Calculated properties

compound  symmetry  system  experiment  theory  remark  calculated band-gap energy [eV]
ordered ZnS0.5Se0.25Te0.25  P4mm  -  -  SCAN  -  0.0
Hg8SeTe7  P3m1  -  -  r2SCAN0  -  0.5
tetragonal SiS2  I-42d  under biaxial strain of -1.6% in the (001) plane  -  PBE0-1/3  -  5.4
Ba2CaB2Se4O2  P-1  -  -  HSE06 hybrid DFT  -  3.6
YSc3In2N6 (yttrium scandium indium nitride)  P3m1  -  -  GW (G₀W₀@HSE06)  -  1.6
Al3BSb4  Pmm2  -  -  HSE06 hybrid DFT  -  0.8
BaYPd2Al4 intermetallic  Amm2  -  -  HSE06 hybrid DFT  -  0.0
NaLuSe2 (sodium lutetium selenide)  R-3m  -  -  HSE06 hybrid DFT  -  2.8
tetragonal PtS  -  uniaxial strain ∥ [100]: -1%  PtS (tetragonal, B17, P42/mmc): band gap = 0.64 eV (polycrystal, thermal gap, p-type)  evGW0@r2SCAN  -  1.3
Ca2AlBiO6 (calcium aluminum bismuth oxide)  I4/m  -  -  GGA-PBEsol  -  1.5
AgHg2AlSe4 (silver mercury aluminum selenide)  I-42m  -  -  DD-r2SCANH+SOC  -  0.9
ordered Sr0.5Ca0.5TiO3  R3  -  -  HSE06 hybrid DFT  -  5.3
InGaAl4P2As4  Cm  under biaxial strain of +1% in the (100) plane  -  LC-ωPBE  -  6.4
CsBaAs (cesium barium arsenide)  P4/nmm  -  -  r2SCAN0  -  2.1
BaSr4N2S2  C2/m  -  -  PBEsol0  -  2.4
Zn3Al3Sb2AsSe3  Cm  -  -  HSE06 hybrid DFT  -  1.4
RhAsSe  P213  at 5 GPa  -  TASK  -  1.3
ordered Cs0.5K0.5H  R3m  -  -  HSE06 hybrid DFT  -  3.7
MgV2O6 (magnesium vanadium oxide)  C2/m  (001) in-plane biaxial strain of +1.6%, no out-of-plane cell relaxation  -  DD-r2SCANH  doubtful: this method may have relaxed the cell to another structure than the given one  5.2
GaAl2B2N5  Cm  -  -  optB88-vdW  -  3.3
ordered Ta2W0.5Mo0.5Ru  Amm2  -  -  HSE12s+SOC  -  0.0
SrZnO2 (strontium zinc oxide)  R-3m  under biaxial strain of -1.2% in the (0001) plane  SrZnO2 (Pnma): band gap = 3.95 eV (nanostructure, optical absorption edge)  PBEsol+D3(BJ)  -  2.4
Sr2MnZnO2Se2  Cm  -  -  GGA-PBEsol  -  1.2
Mo2ZrCN2  P3m1  using the Hf2ZrCN2 cell parameters  -  GGA-PBEsol  -  0.0